Calculated properties

GaAl2Sb3 [Imm2] by GGA-PBE -> computed VBM–CBM gap 0.71 eV
CrMoN2 [P-3m1], -3% biaxial strain in the (10-10) plane by rSCAN (remark: doubtful) -> computed VBM–CBM gap 0.00 eV
cubic PbTiO3 [Pm-3m], at 5 GPa by HSE -> computed VBM–CBM gap 2.66 eV
Mo2Pt4NiSi5 [Pm], uniaxially strained by +2% along [001] by r²SCAN -> computed VBM–CBM gap 0.00 eV
CdSb [P63mc] by r²SCAN -> computed VBM–CBM gap 0.00 eV [experimental value: CdSb (Pbca): band gap = 0.46 eV (298 K)]
cubic PbZrO3 [Pm-3m] by B3LYP -> computed VBM–CBM gap 3.95 eV
GeBi2Sb2Te7 [P-3m1], +3% biaxial strain in the (0001) plane, other dimensions held by HSE06@PBE (remark: doubtful: the step to a band edge, which was taken from another method's bands, may not hold here) -> computed VBM–CBM gap 0.51 eV
Pt2SbAs [P-6m2], -2% (0001) biaxial strain by GGA-PBEsol -> computed VBM–CBM gap 0.00 eV
Al2AsP [P3m1] by HSE06@PBE -> computed VBM–CBM gap 2.40 eV
Ge4SSe2Te [Pm] by HSE06@PBE -> computed VBM–CBM gap 0.83 eV
SrPbZr2O6 [P4/mmm] by PBE0@PBE -> computed VBM–CBM gap 5.27 eV
InTe [R3m] by GGA-PBE -> computed VBM–CBM gap 0.21 eV [experimental value: InTe (tetragonal TlSe-type, I4/mcm): band gap = 0.4 eV (77 K, scanning tunnelling spectroscopy)]
SnSi7 [P3m1], uniaxially strained by +3.6% along [0001] by GGA-PBEsol -> computed VBM–CBM gap 0.00 eV
SiGe [Imm2], -1% (001) biaxial strain by B3PW91 -> computed VBM–CBM gap 1.11 eV [experimental value: Si0.5Ge0.5 (alloy, amorphous): optical gap = 1.45 eV (film, hydrogenated a-Si,Ge:H, about 50 at.% Ge, glow discharge, Tauc plot)]
beta-tridymite SiO2 [P63/mmc] by HSE06@PBE -> computed VBM–CBM gap 7.17 eV [experimental value: SiO2 (phase not stated): band gap = 9.0 eV (300 K)]
CdCoO3 [P4/mmm], at 2 GPa by GGA-PBEsol -> computed VBM–CBM gap 0.00 eV
Pb5SnS4Se2 [C2/m] by GGA-PBEsol -> computed VBM–CBM gap 0.16 eV
CuCd [Pm-3m], +1.5% biaxial strain in the (001) plane, other dimensions held by LAK -> computed VBM–CBM gap 0.00 eV
AlBN2 [P-3m1], at 1.5 GPa by revPBE+D3(BJ) -> computed VBM–CBM gap 1.53 eV
SnSi6C7 [R3m], uniaxial [11-20] strain of +3%, laterally clamped by GGA-PBE -> computed VBM–CBM gap 0.54 eV
LaLu2SbO6 [R32] by r²SCAN -> computed VBM–CBM gap 1.22 eV
Sn7Si [P3m1], -0.75% (10-10) biaxial strain by GGA-PBE -> computed VBM–CBM gap 0.00 eV
Hf2V2Si3Ge [Pm], +0.8% (001) biaxial strain by SCAN -> computed VBM–CBM gap 0.00 eV
GaB2N2P [P3m1], at 8 GPa by GGA-PBEsol -> computed VBM–CBM gap 0.48 eV